r2SCAN meta-GGA run on ZrCu7Al5 in Imm2 finished: reflectance at a wavelength of 450 nm = 54 %, reflectance at a wavelength of 550 nm = 56 %, reflectance at a wavelength of 633 nm = 59 %, reflectance at a wavelength of 650 nm = 60 %
r2SCAN meta-GGA run on yttrium nickel gallium silicide (Y2Ni3GaSi4) in P-4m2, No. 115 finished: interband contribution to ε2 at 0.5 eV = 42, interband contribution to ε2 at 0.75 eV = 28, interband contribution to ε2 at 1 eV = 18, interband contribution to ε2 at 1.25 eV = 18, interband contribution to ε2 at 1.5 eV = 14, interband contribution to ε2 at 2 eV = 17
r2SCAN meta-GGA run on PtSbS in P2_13, No. 198 finished: Bader partial charge averaged over Pt sites = -0.34 e, Bader partial charge averaged over Sb sites = 0.96 e, Bader partial charge averaged over S sites = -0.62 e
r2SCAN meta-GGA run on nickel platinum telluride (NiPt2Te4) in C2/m, No. 12 finished: real dielectric function ε1(633 nm) = -9.6, imaginary part of the dielectric function at 633 nm = 17
r2SCAN meta-GGA run on UAl in Pmma finished: reflectance at a wavelength of 450 nm = 65 %, reflectance at a wavelength of 550 nm = 64 %, reflectance at a wavelength of 633 nm = 64 %, reflectance at a wavelength of 650 nm = 63 %
r2SCAN meta-GGA run on magnesium gold germanide (Mg2AuGe) in P4/mmm, No. 123 finished: interband contribution to ε2 at 0.5 eV = 60, interband contribution to ε2 at 0.75 eV = 46, interband contribution to ε2 at 1 eV = 27, interband contribution to ε2 at 1.25 eV = 18, interband contribution to ε2 at 1.5 eV = 11, interband contribution to ε2 at 2 eV = 4.8
r²SCAN+rVV10 run on potassium sodium scandium bromide (K3Na3ScBr8) in R-3m, No. 166 finished: me* in the ab plane = 10 m_e, electron effective mass along c = 8.2 m_e
r2SCAN meta-GGA run on hafnium nickel phosphide (HfNi5P4) in Immm, No. 71 finished: reflectance at a wavelength of 450 nm = 45 %, reflectance at a wavelength of 550 nm = 50 %, reflectance at a wavelength of 633 nm = 49 %, reflectance at a wavelength of 650 nm = 49 %
r2SCAN meta-GGA run on HfZrSbAs in P6_3mc, No. 186 finished: DOS at the Fermi level = 0.26 per eV per atom
r2SCAN meta-GGA run on yttrium zinc silicide (Y3Zn3Si2) in Cmcm, No. 63 finished: interband contribution to ε2 at 0.5 eV = 57, interband contribution to ε2 at 0.75 eV = 30, interband contribution to ε2 at 1 eV = 19, interband contribution to ε2 at 1.25 eV = 21, interband contribution to ε2 at 1.5 eV = 21, interband contribution to ε2 at 2 eV = 18
r2SCAN meta-GGA run on ruthenium oxide (RuO2) in C2/m, No. 12 finished: cell volume per atom = 11.2 Å3/atom; vs observed: RuO2 (P42/mnm): volume 10.45 Å³/atom (diffraction)
r2SCAN meta-GGA run on intermetallic Ta2V2Mo3 in C2/m, No. 12 finished: spectral width of the hyperbolic regime = 0.00 eV, mean imaginary part of the interband dielectric function from 800 to 2500 nm = 49
r2SCAN meta-GGA run on intermetallic La4CuAg in P4/mmm, No. 123 finished: reflectance at a wavelength of 450 nm = 57 %, reflectance at a wavelength of 550 nm = 60 %, reflectance at a wavelength of 633 nm = 63 %, reflectance at a wavelength of 650 nm = 63 %
r2SCAN meta-GGA run on intermetallic V6Al2Sn in C2/m, No. 12 finished: shear elastic modulus = 68.6 GPa, Young modulus = 171 GPa, Poisson's ratio σ = 0.25, D_calc = 5.92 g/cm³, bulk modulus (K) = 109 GPa, A^U = 0.88
r²SCAN+rVV10 run on rubidium potassium bismuth bromide (RbK2BiBr6) in R3, No. 146 finished: energy offset between the first and second valence bands = 0.32 eV
r2SCAN meta-GGA run on Pd8Pt2Al in C2/m finished: ρλ along the worst axis = 12.0 ×10⁻¹⁶ Ω m²